Cd4AlGa3As4S4 (R3m) by PBEsol → bulk elastic modulus 65 GPa
MgY2ZnCd3 (Cm) by r²SCAN → bulk elastic modulus 62 GPa
Sr2ScTiO6 (Fm-3m) by MACE-MPA-0 (machine-learned potential) → bulk elastic modulus 147 GPa
Cu2I4BrCl (Pm) by SevenNet-l3i5 (machine-learned potential) → bulk elastic modulus 14 GPa
CsK2OCl (P4/mbm) by optB88-vdW → bulk elastic modulus 23 GPa
ordered GeS0.5Se1.5 (Cm) by SevenNet-l3i5+D3(BJ) (machine-learned potential) (remark: doubtful: it relaxed to a cell whose proportions differ from the given one's by over 8%) → bulk elastic modulus 15 GPa
Pd4CuNiIn6 (I4/mmm) by PBEsol → bulk elastic modulus 131 GPa
SrPdNiZn (R3m) by MACE-MPA-0 (machine-learned potential) → bulk elastic modulus 53 GPa
tetragonal PbTiO3 (P4mm) by PBEsol → bulk elastic modulus 81 GPa; vs experiment: bulk modulus = 82.4 GPa (tetragonal perovskite, Birch-Murnaghan fit, K0' assumed 4.0, X-ray diffraction compression)
Na3TeH (Pm-3m) by PBEsol → bulk elastic modulus 25 GPa
BaCaZn (P4/nmm) by PET-OMAD-S (machine-learned potential) → bulk elastic modulus 18 GPa
Rb2PdSe2 (Immm) by HSE06 → bulk elastic modulus 28 GPa
CuTe2Se2 (C2/c) by PBEsol → bulk elastic modulus 24 GPa
Sc2TeSeCl2 (C2/c) by PET-MAD-S 1.6+D3(BJ) (machine-learned potential) → bulk elastic modulus 28 GPa
ZnCdSn2O6 (R32) by MACE-MPA-0 (machine-learned potential) → bulk elastic modulus 159 GPa
ScInAl2N4 (R-3m) by PET-MAD-S 1.6 (machine-learned potential) → bulk elastic modulus 224 GPa
ordered Sr0.25Ca0.75Se (Imma) by PET-OMat-S (machine-learned potential) → bulk elastic modulus 46 GPa
La4Fe2AlGaC2 (I4/mmm) by PBEsol → bulk elastic modulus 90 GPa
Rb2CdF4 (I4/mmm) by PBEsol → bulk elastic modulus 41 GPa
Ir12CoRu2 (I4/m) by PET-OMat-S (machine-learned potential) → bulk elastic modulus 317 GPa
Au2In2SnBi (R3m) by PBEsol → bulk elastic modulus 73 GPa
ordered FeSi0.75Ge1.25 (C2) by PET-OMat-S (machine-learned potential) → bulk elastic modulus 123 GPa
stannite-type CuZn2InS4 by r²SCAN → bulk elastic modulus 77 GPa
Nb5VMo6Si4 (C2) by PET-MAD-S 1.6 (machine-learned potential) → bulk elastic modulus 183 GPa
BaAgAl2 (C2/m) by r²SCAN → bulk elastic modulus 45 GPa
Y4Zr2As5P (Cm) by MACE-MPA-0 (machine-learned potential) → bulk elastic modulus 91 GPa
AgCuSb (I4/mmm) by MACE-MPA-0 (machine-learned potential) → bulk elastic modulus 64 GPa
Ti2RuFe2IrZnGa (I212121) by MACE-MPA-0 (machine-learned potential) → bulk elastic modulus 185 GPa
Y2ScZr3N6 (C2/m) by PET-OMat-S (machine-learned potential) → bulk elastic modulus 197 GPa
InPO4 (I-4) by PBEsol → bulk elastic modulus 17 GPa; vs experiment: InPO4 (Cmcm): bulk modulus = 97 GPa (powder, synchrotron XRD in a diamond anvil cell)
Ge7C (P-43m) by GFN1-xTB (tight binding) → bulk elastic modulus 84 GPa
Ag2HgSI2 (Cmc21) by PET-OMat-S (machine-learned potential) → bulk elastic modulus 20 GPa